DFT results

With PBEsol, we obtain for tetragonal Pt3TlP (P4mm) a formation enthalpy of -0.36 eV atom⁻¹.
In the lab, SiSe2 (Ibam) shows a volume of 28.28 Å³/atom (diffraction). With r²SCAN+rVV10, we obtain for tetragonal SiSe2 (I-42d) a volume of 25.6 Å³/atom.
With PBE, we obtain for KAgCd4As2 (R-3m) a formation enthalpy of -0.20 eV atom⁻¹.
Calculations on VO2F (Pnma) with r²SCAN+rVV10 yield a formation enthalpy of -2.66 eV atom⁻¹.
With optB86b-vdW, we obtain for monoclinic GeCl2 (P2_1/c) a magnetic moment per atom of 0.00 μB per atom.
In experiments on MgSb2O6 (P42/mnm), the density is 5.99 g/cm³ (byströmite, calculated from X-ray cell). With r²SCAN, we obtain for tetragonal MgSb2O6 (P4_2/mnm) a density of 5.99 g/cm3, an energy relative to competing phases of -139 meV atom⁻¹ and a cohesive energy (E_coh) of 4.60 eV atom⁻¹.
Experimentally, CdP4 (P21/c) has a band gap of 1.0 eV (monoclinic). Calculations on CdP4 (P21/c) with HSE06 yield a theoretical band gap of 0.95 eV.
With r²SCAN+rVV10, we obtain for rhombohedral PbHgSnTe3 (R3m) a static dielectric constant of 46.5.
With r²SCAN, we obtain for trigonal KLiHg2As2 (P-3m1) (temperature: 300, doping: 20) a conductivity effective mass at an electron concentration of 10²⁰ cm⁻³ and 300 K of 0.19 m0, an n-type Fermi surface complexity factor N_v*K* at 10²⁰ cm⁻³ and 300 K of 3.6, a hole conductivity effective mass m*_c (p = 10²⁰ cm⁻³, T = 300 K) of 0.29 m0 and a N_v*K* for holes (p = 10²⁰ cm⁻³, T = 300 K) of 4.3.
Calculations on orthorhombic BaGa2Se2S2 (Cccm) (temperature: 300) with Boltzmann equation in PET-MAD, on a structure that the potential relaxed and DFT didn't yield a proportion of lattice thermal conductivity due to interband phonon tunnelling at room temperature (Boltzmann transport, machine-learned interatomic potential) of 4 %, a four-phonon scattering rate normalized to the total rate for heat-carrying phonons at room temperature (BTE with MLP force constants) of 9 % and a phonon mean free path at 50% cumulative lattice thermal conductivity at room temperature (BTE, machine-learning potential) of 22.1 nm.
With r²SCAN+rVV10, we obtain for monoclinic NaCa3Cu2O6 (Cm) a magnetic moment per atom of 0.00 μB per atom.
Calculations on tetragonal YOs2Si2 (I4/mmm) with r²SCAN+rVV10 yield a fraction of incident solar radiation absorbed by a flat surface of 47 %, a −ε′/ε″ (633 nm) of 0.00, a spectral reflectance at 633 nm of 41 %, a light transmittance τ_v of a layer of thickness 10 nm under daylight illumination of 45 %, a reflectance contrast between polarisations at 633 nm of 15 points and a ratio of the two largest principal plasma energies (smaller/larger) of 0.80.